With HSE06+D3, we obtain for a 2D sheet of monoclinic MgMoO₄ (magnesium molybdenum oxide) in C2/c (1-layer) a calculated band gap Eg of 4.89 eV. Measurements on MgMoO4 (C2/m) find an optical gap of 4.97 eV (the energy at which the edge's Urbach tails converge, from 100 to 500 K, by optical absorption, on a single crystal).

Calculations on a neutral H interstitial in tetragonal Co₈Ni intermetallic in I4/mmm (27-atom host supercell) with HSE06 yield an electronic density of states near the Fermi level (within about 0.4 eV) of 0.380 states/eV per atom, a spin polarisation in the vicinity of the Fermi level of -59.42 %, a net spin magnetisation per cell of 47.58 Bohr magnetons and a highest spin magnetic moment among all atomic sites of 2.014 Bohr magnetons.

With HSE06, we obtain for the (101̄0) face of rhombohedral LiSnS₂ (lithium tin sulfide) in R3̄m (6.5 Å thin film) a calculated band gap Eg of 0.00 eV.

With PET-OMAD-S (machine-learned potential), we obtain for trigonal Pt₃SeTe₅(101̄0) in P31m (18.1 Å thin film) a surface energy of 0.96 J m-2.

Calculations on Bi2Sb2STe5 in Cm with SevenNet-l3i5+D3(BJ) (machine-learned potential) yield an incompressibility of 36 GPa.

Calculations on tetragonal IrPd₈ intermetallic in I4/mmm with r2SCAN yield a unit-cell edge length a of 8.280 Å, a unit-cell edge length c of 3.905 Å, a mass per unit volume of 12.95 g/cm3, a mean nearest-neighbour (NN) spacing of 2.736 Å and a shortest interatomic distance of 2.728 Å.

Calculations on the (100) face of tetragonal ScZrTaO₆ (scandium zirconium tantalum oxide) in P4₂nm (9.6 Å thin film) with r2SCAN+D3(BJ) yield an E_vac − E_CBM of 3.95 eV.

With PET-OMAD-S (machine-learned potential), we obtain for monoclinic BeP₂ (beryllium phosphide) in C2/c a formation energy from the elements of -0.34 eV/atom.

Calculations on monoclinic TiWNi₂Si₂ (titanium tungsten nickel silicide) in P2₁/m with r2SCAN yield an electronic density of states near the Fermi level (within about 0.4 eV) of 0.589 states/eV per atom.

With HSE06, we obtain for CsRbAuP in Ama2 a calculated band gap Eg of 1.55 eV.

Calculations on orthorhombic CrAlSe₃ (chromium aluminum selenide) in Cmc2₁ with vdW-DF-cx yield a highest spin magnetic moment among all atomic sites of 2.995 Bohr magnetons.

With r2SCAN, we obtain for a neutral Li monovacancy in tetragonal Li₂K₂SSe in P4mm (pure-element reservoirs, 24-atom supercell) an energy of formation of 3.28 eV.

With PBEsol, we obtain for a substitutional Fe impurity at the Cu site (site 1 of 2) in tetragonal RhCu₃ intermetallic in I4/mmm (1 of 24 replaced) a substitution energy E_sub of 0.09 eV.

Calculations on the (110) face of tetragonal Ni₈Cu intermetallic in I4/mmm (10.4 Å thin film) with r2SCAN yield a mean nearest-neighbour (NN) spacing of 2.420 Å, a film thickness t from the outermost nuclear positions of 8.655 Å and a shortest interatomic distance of 2.405 Å.

With LDA, we obtain for the (010) face of triclinic SnHgS₂ (tin mercury sulfide) in P1̄ (10.4 Å thin film) (remark: doubtful: it includes the strain energy of another functional's geometry) a surface energy of 0.63 J m-2.

Calculations on a substitutional Pb impurity at the In site (site 2 of 2) in monoclinic Ga₄In₂BP₇ in Cm (1 of 4 replaced) with r2SCAN+rVV10 (remark: doubtful: it includes the strain energy of another functional's geometry) yield a substitution energy E_sub of 1.99 eV.

With revTPSS, we obtain for tetragonal CaB₂C₂(100) in I4/mcm (10.7 Å thin film) an E_vac − E_CBM of 3.77 eV.

With PBEsol, we obtain for FeGa4In in I4/mcm an electronic density of states near the Fermi level (within about 0.4 eV) of 0.596 states/eV per atom, a spin polarisation in the vicinity of the Fermi level of -31.42 % and a highest spin magnetic moment among all atomic sites of 1.080 Bohr magnetons.

With MACE-MPA-0 (machine-learned potential), we obtain for rhombohedral SnGe₄S₂Se₃(112̄0) in R3m (5.9 Å thin film) a surface energy of 0.26 J m-2.

With r2SCAN+D3(BJ), we obtain for a substitutional Bi impurity at the Te site in trigonal MoWSe₃Te in P3̄m1 (1 of 8 replaced) a substitution energy E_sub of 1.57 eV.

Calculations on the (100) surface of Mg5S4Se in I4/mmm (5.6 Å film) with rSCAN yield an E_vac − E_CBM of 3.85 eV.

With vdW-DF-cx, we obtain for a substitutional I impurity at the Se site (site 1 of 3) in monoclinic Si₂SSe₃ in Cm (1 of 24 replaced) a net spin magnetisation per cell of 0.999 Bohr magnetons and a highest spin magnetic moment among all atomic sites of 0.123 Bohr magnetons.

With r2SCAN, we obtain for the (101̄0) face of trigonal Fe₂Co intermetallic in P3̄m1 (13.7 Å thin film) a surface energy of 2.90 J m-2.

With r2SCAN, we obtain for triclinic Mg₃BeCd₂Se₆ (magnesium beryllium cadmium selenide) in P1 an electron effective mass m* of 0.19 m_e.

Calculations on a 2D sheet of monoclinic Sb₆S₃Se₂Te₄ in Cm (2-layer-thick film) with LDA (remark: doubtful) yield a valence band maximum below the vacuum level of 5.12 eV.

With mBEEF, we obtain for a substitutional P impurity at the Te site (next to 4 Zn) in trigonal Zn₂HgS₂Te in P3m1 (1 of 8 replaced) (remark: doubtful: it includes the strain energy of another functional's geometry) a substitution energy E_sub of 0.68 eV.

Calculations on Zn3SiGe2C3S3 in P31m with HSE06 (remark: doubtful: it includes the strain energy of another functional's geometry) yield an excess enthalpy over a mechanical mixture of P3m1 ZnGeCS and P3m1 ZnSiCS of -4.635 meV/atom.

With r2SCAN, we obtain for the (110) face of tetragonal HfTi₂Zn₃ intermetallic in P4/mmm (8.9 Å thin film) a calculated band gap Eg of 0.00 eV.

With LDA, we obtain for a substitutional Hg impurity at the Cd site (next to 3 S and 1 Te) in trigonal Cd₂MgSTe₂ in P3m1 (1 of 8 replaced) a calculated HOMO-LUMO gap of 0.129 eV.

With r2SCAN, we obtain for a substitutional Cl impurity at the O site (site 11 of 12) in monoclinic Fe₉Al₁₅O₃₂ (iron aluminum oxide) in C2/m (1 of 32 replaced) (remark: not the ground state) a unit-cell edge length a of 10.21 Å, a b lattice parameter of 5.783 Å, a unit-cell edge length c of 19.02 Å, an average of the 4 shortest interatomic distances from the doping site of 2.388 Å and a volume change per atom of 1.885 %.

Calculations on a neutral Si monovacancy (site 1 of 7) in monoclinic GeSi₇ in C2/m (48-atom host supercell) with PBEsol yield an average outward movement of the atoms coordinating the defect site of -0.474 Å and a largest host-atom relaxation distance of 1.067 Å.

With r2SCAN, we obtain for F substituting for N in NbMoN2 in P63/mmc (25% F) (remark: doubtful: the result may have an error that comes from the set-up or the analysis) an average of the 6 shortest interatomic distances from the doping site of 2.523 Å.